First-principles data

Q: What does PET-OMat-S (machine-learned potential) give for Sr2TiMnO6 in #123 (remark: not the ground state)?
A: The VRH shear modulus G is 102.5 GPa, the VRH-averaged elastic modulus E is 249.2 GPa, the elastic stiffness c11 is 269.2 GPa, the elastic stiffness c12 is 79.45 GPa, the elastic stiffness c13 is 80.92 GPa and the elastic stiffness c33 is 297.8 GPa.

Q: What does SevenNet-0 (machine-learned potential) give for rock salt GaN in #225?
A: The VRH shear modulus G is 98.33 GPa, the VRH-averaged elastic modulus E is 260.1 GPa, the elastic stiffness c11 is 300.9 GPa, the elastic stiffness c12 is 215.5 GPa, the elastic stiffness c44 is 170.1 GPa and the ν (Hill average) is 0.322.
In experiments on GaN (P63mc), the shear modulus is 123 GPa (isotropic average of measured elastic constants), the Young's modulus is 320 GPa and the Poisson's ratio is 0.23 (biaxial strain, survey of literature data, x-ray lattice strain).

Task: estimate the MACE-MPA-0 (machine-learned potential) result for PbSi5C5Sn in P3m1.
Answer: VRH shear modulus G 38.05 GPa, VRH-averaged elastic modulus E 100.3 GPa, elastic stiffness c11 257.8 GPa, elastic stiffness c12 85.17 GPa, elastic stiffness c13 22.50 GPa and elastic stiffness c33 127.7 GPa

Task: estimate the SevenNet-0 (machine-learned potential) result for AuIn2 in Fm-3m.
Answer: VRH shear modulus G 8.59 GPa, VRH-averaged elastic modulus E 24.29 GPa, elastic stiffness c11 59.67 GPa, elastic stiffness c12 40.32 GPa, elastic stiffness c44 7.94 GPa and ν (Hill average) 0.413

Task: estimate the MACE-MPA-0 (machine-learned potential) result for Na2Zn in #140 (remark: doubtful: it relaxed to a cell whose proportions differ from the given one's by over 8%).
Answer: VRH shear modulus G 7.33 GPa, VRH-averaged elastic modulus E 18.71 GPa, elastic stiffness c11 19.22 GPa, elastic stiffness c12 12.02 GPa, elastic stiffness c13 8.93 GPa and elastic stiffness c33 27.96 GPa

Q: What does AM05 give for Hg3ZnTe4 in P-4m2?
A: The VRH shear modulus G is 15.87 GPa, the VRH-averaged elastic modulus E is 42.24 GPa, the elastic stiffness c11 is 64.68 GPa, the elastic stiffness c12 is 24.88 GPa, the elastic stiffness c13 is 35.42 GPa and the elastic stiffness c33 is 53.90 GPa.

Q: What does PBE give for rhombohedral Bi in R-3m?
A: The VRH shear modulus G is 11.50 GPa, the VRH-averaged elastic modulus E is 30.46 GPa, the elastic stiffness c11 is 65.30 GPa, the elastic stiffness c12 is 24.69 GPa, the elastic stiffness c13 is 19.47 GPa and the elastic stiffness c33 is 28.47 GPa.
In experiments on it, the shear modulus is 12 GPa (static), the Young's modulus is 31.7 GPa (298 K), the C11 is 63.7 GPa (single crystal, 295 K), the C12 is 24.7 GPa (single crystal, 301 K, adiabatic), the C13 is 24.7 GPa (trigonal, single crystal, 298 K, adiabatic) and the C33 is 38.2 GPa (single crystal, 295 K).

Q: What does PET-OMAD-S (machine-learned potential) give for B2 ScRu in #221?
A: The VRH shear modulus G is 48.80 GPa, the VRH-averaged elastic modulus E is 131.3 GPa, the elastic stiffness c11 is 227.2 GPa, the elastic stiffness c12 is 98.07 GPa, the elastic stiffness c44 is 40.43 GPa and the ν (Hill average) is 0.345.
In experiments on it, the Young's modulus is 155 GPa (B2).

Task: estimate the MACE-MPA-0 (machine-learned potential) result for Ru2PtIrSi4 in #6.
Answer: VRH shear modulus G 92.48 GPa and VRH-averaged elastic modulus E 239.1 GPa

Q: What does SevenNet-0 (machine-learned potential) give for ordered ZnTe0.75Se0.25 in #221?
A: The VRH shear modulus G is 20.52 GPa, the VRH-averaged elastic modulus E is 54.65 GPa, the elastic stiffness c11 is 88.77 GPa, the elastic stiffness c12 is 36.77 GPa, the elastic stiffness c44 is 17.50 GPa and the ν (Hill average) is 0.332.

Task: estimate the EAM (force field) result for PdFe in #123 (lattice parameters set to NiFe values).
Answer: VRH shear modulus G 69.30 GPa, VRH-averaged elastic modulus E 194.3 GPa, elastic stiffness c11 499.7 GPa, elastic stiffness c12 178.8 GPa, elastic stiffness c13 310.2 GPa and elastic stiffness c33 375.9 GPa

Q: What does MACE-MPA-0 (machine-learned potential) give for CdBi2O6 in #136?
A: The VRH shear modulus G is 44.60 GPa, the VRH-averaged elastic modulus E is 117.4 GPa, the elastic stiffness c11 is 129.1 GPa, the elastic stiffness c12 is 85.32 GPa, the elastic stiffness c13 is 83.55 GPa and the elastic stiffness c33 is 219.2 GPa.

Task: estimate the PET-MAD-S 1.6 (machine-learned potential) result for In4Al3P7 in #160.
Answer: VRH shear modulus G 36.34 GPa, VRH-averaged elastic modulus E 93.09 GPa, elastic stiffness c11 125.7 GPa, elastic stiffness c12 47.63 GPa, elastic stiffness c13 37.26 GPa and elastic stiffness c33 141.1 GPa

Task: estimate the PBEsol result for KTlBr2 in #164.
Answer: VRH shear modulus G 6.97 GPa, VRH-averaged elastic modulus E 18.50 GPa, elastic stiffness c11 22.50 GPa, elastic stiffness c12 14.49 GPa and elastic stiffness c13 14.20 GPa

Q: What does MACE-MPA-0 (machine-learned potential) give for GaP?
A: The VRH shear modulus G is 41.22 GPa, the VRH-averaged elastic modulus E is 105.6 GPa, the elastic stiffness c11 is 120.6 GPa, the elastic stiffness c12 is 60.00 GPa, the elastic stiffness c44 is 50.65 GPa and the ν (Hill average) is 0.281.
Experimentally, it has a shear modulus of 55.3 GPa (isotropic average of measured elastic constants), a Young's modulus of 140 GPa, a C11 of 141.2 GPa (cubic ZnS structure), a C12 of 62.03 GPa (zinc blende, 300 K), a C44 of 70.47 GPa (single crystal, 300 K) and a Poisson's ratio of 0.244 (isotropic average of measured elastic constants).

Q: What does WC give for Tl2ClBr in R-3m?
A: The VRH shear modulus G is 8.13 GPa, the VRH-averaged elastic modulus E is 21.94 GPa, the elastic stiffness c11 is 35.54 GPa, the elastic stiffness c12 is 15.46 GPa and the elastic stiffness c13 is 22.05 GPa.

Task: estimate the SevenNet-l3i5 (machine-learned potential) result for rock salt ZrN.
Answer: VRH shear modulus G 120.9 GPa, VRH-averaged elastic modulus E 310.7 GPa, elastic stiffness c11 467.1 GPa, elastic stiffness c12 127.0 GPa, elastic stiffness c44 95.99 GPa and ν (Hill average) 0.285
Experiment gives it a shear modulus of 160 GPa, a Young's modulus of 510 GPa (fcc), a C11 of 471 GPa (rock salt), a C12 of 88 GPa (295 K, neutron scattering), a C44 of 138 GPa (rock salt) and a Poisson's ratio of 0.25.

Task: estimate the PET-OMat-S (machine-learned potential) result for SrNiSi2O6 in C2/c.
Answer: VRH shear modulus G 63.72 GPa, VRH-averaged elastic modulus E 160.3 GPa, ν (Hill average) 0.258, longitudinal wave velocity of the polycrystalline aggregate 6.828 km s⁻¹, S-wave velocity of the polycrystalline material 3.901 km s⁻¹ and elastic-constant Debye temperature T_D 566.3 K

Task: estimate the PBEsol result for In2GaN3 in #139.
Answer: VRH shear modulus G 109.1 GPa, VRH-averaged elastic modulus E 273.2 GPa, elastic stiffness c11 350.6 GPa, elastic stiffness c12 74.53 GPa and elastic stiffness c13 129.2 GPa

Q: What does PET-OMAD-S (machine-learned potential) give for Cd2InVAs4 in #82?
A: The VRH shear modulus G is 12.93 GPa, the VRH-averaged elastic modulus E is 36.19 GPa, the elastic stiffness c11 is 74.40 GPa, the elastic stiffness c12 is 54.66 GPa, the elastic stiffness c13 is 52.92 GPa and the elastic stiffness c33 is 68.71 GPa.

Task: estimate the PET-OMat-S (machine-learned potential) result for CdZnSiTe4 in #40.
Answer: VRH shear modulus G 14.45 GPa, VRH-averaged elastic modulus E 36.46 GPa, maximum phonon frequency at Γ (simulation cell) 361.4 cm-1 and ΔE relative to the I-4 configuration 7.950 meV atom⁻¹

Task: estimate the SevenNet-0 (machine-learned potential) result for SnSi3O8 in C2.
Answer: VRH shear modulus G 24.57 GPa and VRH-averaged elastic modulus E 43.53 GPa

Task: estimate the r²SCAN result for ZrNF in #216.
Answer: VRH shear modulus G 76.14 GPa, VRH-averaged elastic modulus E 204.5 GPa, elastic stiffness c11 453.6 GPa, elastic stiffness c12 99.49 GPa and elastic stiffness c44 39.74 GPa

Q: What does SevenNet-l3i5 (machine-learned potential) give for HfTiSbP in P3m1 (P3m1 order with 25% unlike pairs)?
A: The VRH shear modulus G is 45.73 GPa, the VRH-averaged elastic modulus E is 121.3 GPa, the maximum phonon frequency at Γ (simulation cell) is 390.9 cm-1 and the ΔE relative to the P63mc configuration is 1.140 meV atom⁻¹.